Computed values

## CsRb3Cd2Ge2 [Pm]
r2SCAN results
volume: 38.5 Å³ per atom

## CrSrNaF6 [P2_1/c, monoclinic]
r²SCAN+U results
volume: 13.7 Å³ per atom
measured: volume = 13.76 Å³/atom (diffraction)

## Ti2RhSe6 [C2/m, monoclinic]
r²SCAN+rVV10 results
volume: 21.7 Å³ per atom

## Co2K3Cl8 [P-1, triclinic]
r²SCAN+U+rVV10 results
volume: 27.4 Å³ per atom

## Sn2Sc2Y2N [I4/mmm, tetragonal]
r2SCAN results
volume: 22.3 Å³ per atom

## Ba4Ag2Mn2O2(AsO3)(AsO4)3 [P1]
r²SCAN+U results
volume: 15.2 Å³ per atom

## PuInTl2Br8 [P2/m, monoclinic]
r²SCAN+rVV10 results
volume: 35.5 Å³ per atom

## Ba6Te3SI2 [C2/m, monoclinic]
r²SCAN+rVV10 results
volume: 40.5 Å³ per atom